the RPA on the bulk modulus (on r²SCAN's orbitals) gives Sr4Zr3O10 (space group I4/mmm) a bulk modulus by the RPA of 151.9 GPa.
r²SCAN+U+rVV10 gives rutile titanium(IV) oxide (space group P4_2/mnm, no. 136) a bulk modulus of 240 GPa. Experimentally, TiO2 (P42/mnm) has a bulk modulus of 215 GPa (rutile).
PBEsol+DMFT at 600 K with a fixed double counting predicts that TaMn2B4 (space group Immm) has a magnetic ions' share of the states at the poorer edge of the gap by DMFT, taken as 0 if there is no gap or a wide band sets it of 0.00 %.
r2SCAN meta-GGA gives lithium scandium oxide (space group P6_3/mmc, no. 194) a density of 3.48 g/cm³ and a cohesive energy of 5.83 eV/atom.
r2SCAN meta-GGA predicts that β-AuTi3(321) surface (space group Pm-3n, no. 223) has a surface energy of 2.17 J/m2.
r²SCAN+rVV10 gives ordered AgI1.5Cl0.5 (space group P-1, no. 2) a shear modulus of 6 GPa and a Young's modulus of 17 GPa.
r2SCAN meta-GGA gives CeCr2Si2C (space group P4/mmm) (no spin) a density of 6.27 g/cm³, a cohesive energy of 5.06 eV/atom and a states at Fermi level of 0.768 per eV per atom.
r²SCAN+rVV10 gives CuNb2Si2 (space group Immm, no. 71) a computed band gap of 0.00 eV.
r2SCAN meta-GGA gives lithium rhodate(IV) (space group C2/m, no. 12) (remark: the magnetic order is undecided) a magnetic moment of 0.17 μB/atom.
r²SCAN+rVV10 predicts that Ag2GaBSe4 (space group I-4) has a magnetic moment of 0.00 μB/atom.
r2SCAN meta-GGA predicts that Ru3W (space group P-6m2, no. 187) has a volume of 14.1 Å³/atom.
r2SCAN meta-GGA predicts that CrDy3S6 (space group Pnnm, no. 58) has a formation energy of -2.07 eV/atom.
r2SCAN meta-GGA gives Gd2SrO4 (space group Pnma, no. 62) a density of 7.31 g/cm³, an energy above competing phases of -1 meV/atom and a cohesive energy of 6.54 eV/atom.
r2SCAN meta-GGA predicts that Mn4SrO8 (space group P2_1/c, no. 14) has a bulk modulus of 89 GPa.
r²SCANh predicts that barium zinc oxysulfide (space group Cmcm, no. 63) has a computed band gap of 3.35 eV. In experiments on it, the band gap is 3.9 eV (powder, diffuse reflectance).
r2SCAN meta-GGA predicts that KAs4O6N3 (space group P6/mmm, no. 191) has a magnetic moment of 0.00 μB/atom.
PBEsol+DMFT at 600 K with a fixed double counting gives InPtNb6 (space group Pm-3, no. 200) a magnetic ions' share of the states at the poorer edge of the gap by DMFT, taken as 0 if there is no gap or a wide band sets it of 0.00 %.
HSE06 hybrid DFT gives SrTe3O8 (space group P42/m) a computed band gap of 3.72 eV.
AFQMC on the volume (with the RPA's size correction) predicts that AgCuS (space group Cmcm) has a bulk modulus by AFQMC of 44.3 GPa, a volume by AFQMC of 18.53 Å³ per atom and a correction by AFQMC to the volume of 4.4 %. As measured, it has a volume of 18.00 Å³/atom (diffraction).
r2SCAN meta-GGA predicts that kagome Sn2Fe3 has a shear modulus of 42 GPa and a Young's modulus of 108 GPa.
r²SCAN+rVV10 gives the (0001) surface of CaPb2Sb2 (space group R-3m) a surface energy of 0.26 J/m2.
r2SCAN meta-GGA predicts that ordered ZnSe0.5S0.5(100) surface (space group P-4m2, no. 115) has a surface energy of 0.47 J/m2.
the RPA on formation and cohesion (on r²SCAN's orbitals) gives rhombohedral diindium trioxide a cohesive energy by the RPA of 4.31 eV per atom. In the lab, In2O3 (Ia-3) shows a cohesive energy of 4.49 eV per atom.
r2SCAN meta-GGA gives Sn2CdBeAs4 (space group I-4, no. 82) a magnetic moment of 0.00 μB/atom.